DFT results

| crystal | symmetry | case | theory | remark | result | experiment |
|---|---|---|---|---|---|---|
| Sr2IrNiO6 (100) surface | I4/m, #87 | 5.5 Å thin film | r2SCAN+rVV10 | - | VBM depth below vacuum 5.05 eV | - |
| MnCo5Ge3 | P6_3/mcm, #193 | Ni atom occupying a Co lattice site (11-fold site), 1 out of 20 | r²SCAN | not the ground state; doubtful: the cells may differ in a second way, such as a distortion that only some of them made, so their differences needn't come from the stated change | cell parameter along the c axis 5.026 angstrom; per-atom volume change ΔV/V_0 0.737 % | - |
| Ga3Al5P8 | Amm2, #38 | Zn atom occupying a Ga lattice site (site 2 of 2), 1 out of 6 | r²SCAN | - | substitution energy 1.22 eV | - |
| Y2Pd4Sn | R-3m, #166 | - | PET-OMat-S (machine-learned potential) | - | ΔH_f -0.82 eV/atom | - |
| CsRbNiBi2 | Cmcm, #63 | - | r²SCAN | - | ΔH_f -0.33 eV/atom | - |
| Ta3Al2 (101) surface | P4/mbm, #127 | 10.8 Å thin film | vdW-DF3-opt2 | - | N(E) within ~0.2 eV of E_F 0.545 states/eV per atom | - |
| Cd3CoO4 | Pm-3m | - | GGA-PBEsol | not the ground state | K_0 156 GPa | - |
| Pd2SiGeSe6 | Cm | - | vdW-DF-cx | - | atomic volume 24.1 Å³ per atom | - |
| Ag2PbBr4 | C2/m | (110) surface, 12.7 Å film | WC | - | electron affinity (EA) 4.04 eV | - |
| T′-La2CuO4 | I4/mmm | Rh substituting for Cu, 1 in 5 | r²SCAN | - | lattice parameter along the a axis 4.004 angstrom; cell parameter along the c axis 12.65 angstrom; ⟨d_NN⟩ (dopant site, 4-fold coordination) 2.013 angstrom; per-atom volume change ΔV/V_0 0.833 % | - |
| MgRuNiGa | F-43m | neutral Mg-on-Ga antisite, 32-atom cell | OFR2 | - | N(E) within ~0.4 eV of E_F 0.490 states/eV per atom | - |
| La2Ni4AgP3 | P-4m2, #115 | - | SCAN+rVV10 | - | N(E) within ~0.4 eV of E_F 0.538 states/eV per atom | - |
| Sb2STe2 | R-3m, #166 | 2D sheet, 1 monolayer | DFT-LDA | - | conduction-band effective mass 0.09 m0 | - |
| W2Mo2S5Te3 | P3m1 | - | HSEsol | - | calculated largest energy gap near the Fermi level 0.441 eV; calculated HOMO-LUMO gap 0.441 eV | - |
| ZrSn2S4Se2 | C2/m, #12 | 2D sheet, 1 monolayer | HISS | - | calculated E_g 1.73 eV | - |
| TiW2Mn | F-43m | (110) surface, 4.3 Å film | GGA-PBEsol | - | N(E) within ~0.2 eV of E_F 1.031 states/eV per atom | - |
| ilmenite-type CaSnO3 | - | - | optB88-vdW | - | calculated largest energy gap near the Fermi level 3.160 eV; calculated HOMO-LUMO gap 3.160 eV | band gap 4.4 eV (powder, optical absorption) |
| Pd5Ag | - | (010)-oriented film, thickness of about 12 Å, with substitution of the outermost Pd by Pt | GGA-PBEsol | - | average distance from each atom to its closest neighbor 2.743 angstrom; thickness t measured between outermost atomic centres 9.819 angstrom; shortest interatomic distance between a substituted site and the remainder of the film 2.736 angstrom | - |
| Ti2IrRh | Cmcm, #63 | - | BEEF-vdW | - | N(E) within ~0.2 eV of E_F 0.555 states/eV per atom | - |
| Fe7Co2 (0001) surface | P-3m1, #164 | 21.8 Å thin film | vdW-DF2 | - | N(E) within ~0.2 eV of E_F 0.588 states/eV per atom; near-E_F spin polarization -44.91 %; largest atomic spin magnetic moment 2.987 μ_B | - |
| Y2PTe | P6_3/mmc, #194 | Ta atom occupying an Y lattice site, 1 out of 16 | GGA-PBEsol | - | N(E) within ~0.4 eV of E_F 0.377 states/eV per atom | - |
| LaYInGa (110) surface | P4mm, #99 | 7.8 Å thin film | HSE | - | workfunction 3.50 eV | - |
| LaTa2Fe3 (101) surface | P4/mmm, #123 | 11.6 Å thin film | HSE | - | N(E) within ~0.2 eV of E_F 0.511 states/eV per atom | - |
| Zr3Ti3Ir2 | R32, #155 | - | rSCAN | doubtful: it includes the strain energy of another functional's geometry | ΔH_f -0.51 eV/atom | - |
| Ti3MoCu2 | P4/mmm | - | HSE | - | calculated E_g 0.00 eV | - |
| EuAl2Ge2 (11-20) surface | P-3m1, #164 | 6.3 Å thin film | GGA-PBEsol | - | average distance from each atom to its closest neighbor 2.622 angstrom; film thickness (nucleus to nucleus) 4.589 angstrom; minimum distance between any two atoms 2.507 angstrom | - |
| As2OS2 | P1, #1 | 2D sheet, 1 monolayer | HSE06+D3 | - | calculated direct band gap 2.864 eV | - |
| MgRh3In2 | P-3m1, #164 | - | r2SCAN+SOC | - | atomic volume 15.9 Å³ per atom | - |
| Hf2ZrTaS8 | C2/m, #12 | 2D sheet, number of layers: 2 | HSE06+D3(BJ) | - | workfunction 5.21 eV | - |
| BaAgSi (100) surface | Immm, #71 | 6.7 Å thin film | BLYP | - | calculated E_g 0.00 eV | - |
| Co2NiSi3 (11-20) surface | P-3m1, #164 | 7.8 Å thin film | DFT-LDA | doubtful: it includes the strain energy of another functional's geometry | surface energy 1.25 J/m^2 | - |
| Hf2Nb2WC5 | R3m, #160 | neutral interstitial O atom, supercell of 40 atoms | r²SCAN | - | maximum atomic displacement in the host lattice 0.284 angstrom | - |